First-principles data

## Al3Ag (space group Pm-3m), (111) surface, 7.0 Å thick
revPBE results
remark: doubtful: it includes the strain energy of another functional's geometry
surface energy: 0.45 J/m²

## ordered In0.5Ga0.5S (space group R3m), nanosheet, N = 2 layers
HSE06@PBE results
calculated smallest direct gap: 2.201 eV

## HfTaAlC (space group P-3m1), neutral Al on the Ta site, 32-atom cell, chemical potentials of the pure elements
DFT-LDA results
remark: doubtful: it includes the strain energy of another functional's geometry
defect formation energy: 1.94 eV

## 4H-CdI2, nanosheet, thickness 1 layer
HSE06@PBE results
calculated smallest direct gap: 3.543 eV
lab value: CdI2 (P63mc): smallest direct gap 3.8 eV (at an unstated temperature, by optical reflectivity, on a single crystal)

## LiAlS2 (space group R3m)
PET-OMAD-S (machine-learned potential) results
shear modulus (Hill average): 19.66 GPa
Young's modulus (Hill average): 51.25 GPa
elastic constant C11: 91.88 GPa
elastic constant C12: 38.36 GPa
elastic constant C13: 21.71 GPa
elastic constant C33: 59.25 GPa

## wurtzite SiC, P atom occupying a C lattice site, 1 in every 24 substituted
r2SCAN meta-GGA results
remark: doubtful
net spin moment of the cell: 0.392 μB
largest spin moment on one atom: 0.005 μB

## Cu2CaO2 (space group I41/amd)
WC results
calculated widest gap near the Fermi level: 1.488 eV
calculated gap between filled and empty levels: 1.488 eV

## Mo2Au (space group P-3m1)
EAM (force field) results
remark: doubtful: the cell and its end members may not have kept one structure
energy of mixing from Mo and Au in the Im-3m structure: 223.4 meV/atom

## B2 YIn
r2SCAN meta-GGA results
calculated band gap: 0.00 eV

## HfZr2N3 (space group I4/mmm), (001) surface, 20.6 Å thick
DFT (PBE) results
density of states within about 0.2 eV of the Fermi level: 0.352 states/eV per atom

## CdMg3Zn2O6 (space group P1)
DFT (PBEsol) results
hole mass (harmonic mean over directions): 0.941 m_e
energy of mixing from CdZn5O6 and CdMg5O6 in the R3 structure: -3.927 meV/atom

## β-NaFeO2-type MgSiN2
PBE+D3 results
energy of formation: -1.27 eV per atom

## 1T-TaS2, nanosheet, N = 2 layers
LDA (VWN) results
density of states within about 0.2 eV of the Fermi level: 0.498 states/eV per atom

## HfNb2VO8 (space group Pmmm)
DFT (PBEsol) results
density of states within about 0.4 eV of the Fermi level: 0.431 states/eV per atom
spin polarisation near the Fermi level: 56.87 %
largest spin moment on one atom: 1.796 μB

## ZrPtSi2 (space group Pmn21), (100) surface, 8.1 Å thick
optB86b-vdW results
work function: 4.30 eV

## WZrSi2 (space group Pmc21), (010) surface, 14.9 Å thick
optB88-vdW results
remark: doubtful: it includes the strain energy of another functional's geometry
surface energy: 1.92 J/m²

## Bi3SbTe6, nanosheet
PBE0@PBE results
ionization potential: 5.74 eV

## ordered Cd0.25Zn0.75O (space group P3m1), neutral Zn vacancy (site 3 of 3), 32-atom cell, chemical potentials of the pure elements
SevenNet-0+D3(BJ) (machine-learned potential) results
defect formation energy: 5.25 eV

## PtNiSi2, (010)-cut slab, thickness: approx. 12 Å, indexing: ordered cell, substitution: Ir for outermost Pt
DFT (PBEsol) results
work function: 4.86 eV

## 3R-CuRhO2, neutral Cu vacancy, 28-atom cell, chemical potentials of the pure elements
DFT (PBE) results
defect formation energy: 0.60 eV

## B2 TiRu, (110) surface, 6.5 Å thick
DFT-LDA results
density of states within about 0.2 eV of the Fermi level: 0.772 states/eV per atom

## Pt5NiSi3 (space group Amm2)
DFT (PBEsol) results
remark: without LO-TO splitting
top optical phonon: 424 cm⁻¹

## TaNbC (space group Cm), P atom occupying a C lattice site (site 2 of 2), P doping level: 16.7%
SCAN results
density of states within about 0.4 eV of the Fermi level: 0.367 states/eV per atom

## YSc4N5 (space group I4/mmm), (110) surface, 6.9 Å thick
PET-OMAD-S (machine-learned potential) results
surface energy: 1.21 J/m²